{"formula": "triclinic Nd3PbSb4Se4S8", "sg": "No. 1", "xc": "r²SCAN+rVV10", "D_calc [g/cm3]": 5.65, "energy above the lowest-energy combination of other phases [meV/atom]": 73, "DOS(EF) [per eV per atom]": 0.20}
{"formula": "tetragonal Ba4SrO9", "sg": "No. 139", "xc": "r2SCAN meta-GGA", "enthalpy of formation [eV/atom]": -2.19}
{"formula": "orthorhombic AuRuNb", "sg": "No. 51", "xc": "r2SCAN meta-GGA", "volume [Å³ per atom]": 16.4}
{"formula": "rhombohedral OsFe3Mn3N7", "sg": "No. 146", "case": "nonmagnetic calculation", "xc": "r2SCAN meta-GGA", "volume [Å³ per atom]": 9.6}
{"formula": "triclinic Sc10C3O8", "sg": "No. 2", "xc": "r2SCAN meta-GGA", "volume [Å³ per atom]": 11.9}
{"formula": "HfGe2", "sg": "I41/amd", "case": "(116) surface", "xc": "RPBE", "RPBE molecular adsorption energy of H2 [eV]": -0.22}
{"formula": "orthorhombic YSmGe2", "sg": "No. 31", "xc": "r2SCAN meta-GGA", "D_calc [g/cm3]": 6.83, "energy above the lowest-energy combination of other phases [meV/atom]": 3, "DOS(EF) [per eV per atom]": 0.44}
{"formula": "orthorhombic AlMg4LiK6Sb2As4", "sg": "No. 21", "xc": "r²SCAN+rVV10", "net spin moment [Bohr magnetons per atom]": 0.00}
{"formula": "Ag23SnTcSb7O32", "sg": "C2", "xc": "r2SCAN meta-GGA", "net spin moment [Bohr magnetons per atom]": 0.02}
{"formula": "orthorhombic MnKS2", "sg": "No. 62", "xc": "r²SCANh", "enthalpy of formation [eV/atom]": -1.21}
{"formula": "Zr32N43", "sg": "P-1", "xc": "r2SCAN meta-GGA", "K0 [GPa]": 183}
{"formula": "monoclinic Al2Sr3P4", "sg": "No. 15", "xc": "HSE06 hybrid DFT", "computed direct band gap [eV]": 1.97, "computed electronic band gap Eg with SOC included [eV]": 1.97}
{"formula": "monoclinic GaInCuO4", "sg": "No. 11", "xc": "r2SCAN meta-GGA", "K0 [GPa]": 174}
{"formula": "Hf5TiO12", "sg": "P1", "xc": "HSE06 hybrid DFT", "computed band gap [eV]": 5.39}
{"formula": "orthorhombic MoO3", "sg": "No. 18", "xc": "r2SCAN meta-GGA", "K0 [GPa]": 44}
{"formula": "cubic Sc2MnO4", "sg": "No. 227", "case": "(100) facet, different surface termination", "xc": "r²SCAN+U", "remark": "may be polar", "surface energy σ [J/m²]": 1.69}
{"formula": "YTh2N2", "sg": "P-3m1", "case": "(01-13) surface", "xc": "r2SCAN meta-GGA", "electron work function [eV]": 2.82}
{"formula": "Co2Ni3Pt9", "sg": "P2/m", "case": "(001) surface", "xc": "r2SCAN meta-GGA", "r2SCAN energy change on adsorption of H2O without dissociation [eV]": -0.23}
{"formula": "orthorhombic Ca2PN3", "sg": "No. 64", "xc": "an estimate of Ce³⁺'s light (r²SCAN+U ΔSCF and a learned potential's force constants)", "predicted Stokes shift ΔS of the Ce³⁺ activator [eV]": 0.31, "est. emission FWHM per band (Ce³⁺ doublet, 300 K) [meV]": 232}
{"formula": "Hg2ZnGeTe4", "sg": "I-42m", "xc": "HSE06 hybrid DFT", "computed band gap [eV]": 0.53}
{"formula": "orthorhombic ZrB2H8F2", "sg": "No. 42", "xc": "r²SCAN+rVV10", "enthalpy of formation [eV/atom]": -0.92}
{"formula": "trigonal Sn2In5Sc3Zn2O18", "sg": "No. 143", "xc": "r2SCAN meta-GGA", "electronic part of the relative permittivity (εel)": 4.32, "min. optical phonon freq. (Γ point) [cm^-1]": 73, "ω_max(Γ) with LO–TO splitting [cm^-1]": 686}
{"formula": "V2O5", "sg": "P42/mbc", "case": "(111) surface, on: anion, u: V 0", "xc": "r²SCAN+U with 0 eV on V", "ΔE_H* (anion site) [eV]": -1.05}
{"formula": "NaP3H2", "sg": "Cc", "xc": "r2SCAN meta-GGA", "enthalpy of formation [eV/atom]": -0.20}
{"formula": "NiPtP6", "sg": "C2/m", "xc": "r2SCAN meta-GGA", "shear modulus [GPa]": 85, "E-modulus [GPa]": 208}
{"formula": "monoclinic Nb35MgN18", "sg": "No. 8", "case": "(20-1) facet", "xc": "r2SCAN meta-GGA", "surface energy σ [J/m²]": 2.55}
{"formula": "hexagonal Zn3YP3", "sg": "No. 194", "xc": "r2SCAN meta-GGA", "D_calc [g/cm3]": 4.63, "energy above the lowest-energy combination of other phases [meV/atom]": -17, "cohesive energy [eV/atom]": 3.42}
{"formula": "rhombohedral ULa6O12", "sg": "No. 148", "xc": "r2SCAN meta-GGA", "enthalpy of formation [eV/atom]": -3.73}
{"formula": "trigonal NbLi2F6", "sg": "No. 162", "xc": "HSE06 hybrid DFT", "computed direct band gap [eV]": 2.28}
{"formula": "tetragonal AlNaSi2C3", "sg": "No. 131", "case": "(101) facet", "xc": "r2SCAN meta-GGA", "remark": "may be polar", "surface energy σ [J/m²]": 1.31}
{"formula": "trigonal LaCs4H2S2", "sg": "No. 164", "xc": "r2SCAN meta-GGA", "enthalpy of formation [eV/atom]": -1.05}
{"formula": "TaSe", "sg": "R-3m", "case": "(0001) surface", "xc": "r²SCAN+rVV10", "surface energy σ [J/m²]": 0.20}